Au₂SiSb [R3m, #160] was studied in HSE06, where its calculated band gap equals 0.0 eV.
Within PBE0, Pb3CdSTe3 [R3m] is found to have a calculated band gap of 1.5 eV.
Within mBEEF, In7N2P4As [R3m] (-2.25% uniaxial strain along [11-20]) is found to have a calculated band gap of 0.0 eV.
Cu₃Rh [Pmmm, #47] (in the unit cell of AuCu₃) was studied in PBEsol+DMFT, where its calculated band gap equals 0.0 eV.
Within vdW-DF-cx, ZrMo2C [Cmmm] is found to have a calculated band gap of 0.0 eV.
In3AlNSb3 [Amm2] (+3% shear strain between [010] and [001]) was studied in HSE06, where its calculated band gap equals 0.0 eV.
magnesium hexafluorotitanate [C2/m, #12] was studied in HSE06, where its calculated band gap equals 6.9 eV.
PtTiSi [F-43m, #216] ((110) in-plane biaxial strain of +3%, no out-of-plane cell relaxation) was studied in DD-RSH-CAM, where its calculated band gap equals 1.2 eV.
Within SOGGA11, Al₆AsPS₄ [C2/m, #12] (in the unit cell of Sc₆AsPS₄) is found to have a calculated band gap of 0.0 eV.
Zn₃Pt₆Mo₂Cr [Cmmm, #65] was studied in vdW-DF (remark: not the ground state), where its calculated band gap equals 0.0 eV.
chromium silicon telluride [R-3, #148] was studied in r²SCAN, where its calculated band gap equals 0.7 eV. Experimentally, it has a band gap of 0.4 eV (layered rhombohedral R-3, single crystal, 300 K, UV-visible absorption).
Within HISS, Ga₂In₂BSb₅ [I-4m2, #119] (remark: doubtful) is found to have a calculated band gap of 0.3 eV.
N3SO2F [Cc] (at 1 GPa) was studied in r2SCAN+D4, where its calculated band gap equals 4.9 eV.
HgCdTe₂ [Pmc2₁, #26] was studied in sX-LDA, where its calculated band gap equals 0.5 eV.
Within HSE06, 3R-molybdenum ditelluride (under an applied pressure of 1.5 GPa) is found to have a calculated band gap of 1.1 eV. Experimentally, MoTe2 (2H, P63/mmc) at ambient pressure has a band gap of 1.0 eV (indirect, bulk).
zirconium titanate [Pc, #7] (in the unit cell of HfZrO₄) was studied in PBEsol, where its calculated band gap equals 2.8 eV. In the lab, unstrained ZrTiO4 (alloy, Pbcn) shows a band gap of 3.65 eV (diffuse reflectance at room temperature).
r-boron nitride (under uniaxial strain of -2% in the [11-20] direction) was studied in LDA, where its calculated band gap equals 3.9 eV. As measured, unstrained BN (3-layer polytype, R3m) has an optical gap of 5.95 eV (8 K, micro-photoluminescence).
Within HSE06, CsLaO2 [R-3m] is found to have a calculated band gap of 4.0 eV.
AlGaB₂Sb₄ [Pmm2, #25] was studied in AM05, where its calculated band gap equals 0.0 eV.
Within r2SCAN+D3(BJ)-ATM, HgLi₂SiS₃Te [Cm, #8] is found to have a calculated band gap of 1.5 eV.
Within r²SCAN, Li9NSe3 [Pm-3m] (on the lattice of Li9NS3) is found to have a calculated band gap of 2.7 eV.
Within r²SCAN, SnV₂Ti [Ama2, #40] is found to have a calculated band gap of 0.0 eV.
Within r2SCAN+D4, In₃AlO₄Cl₄ [Fmm2, #42] is found to have a calculated band gap of 3.4 eV.
KAgO [P4/nmm] was studied in revPBE0, where its calculated band gap equals 1.9 eV.
Within r²SCAN, LiAg2Si [Fm-3m] is found to have a calculated band gap of 0.0 eV.
ZnN₆ [P2₁/c, #14] (under uniaxial strain of -0.75% in the [010] direction) was studied in DD-r2SCANH, where its calculated band gap equals 6.6 eV.
Within r2SCAN0, Hf2ZrS6 [Cm] (+1% uniaxial strain along [100]) is found to have a calculated band gap of 2.7 eV.
Within PBEsol, Cd₄ZnSeTe₄ [Imm2, #44] is found to have a calculated band gap of 0.6 eV.
Within revPBE0, RhTiLiGe [F-43m, #216] is found to have a calculated band gap of 2.6 eV.
In₂Pb₃O₅Se [P4/mmm, #123] was studied in LDA, where its calculated band gap equals 0.0 eV.
Ga₂Li₂SeSTe₂ [P1, #1] was studied in HSE06, where its calculated band gap equals 2.9 eV.
Within B3LYP, Cd₅S₄Se [R3m, #160] (under an applied pressure of 8 GPa) is found to have a calculated band gap of 2.1 eV.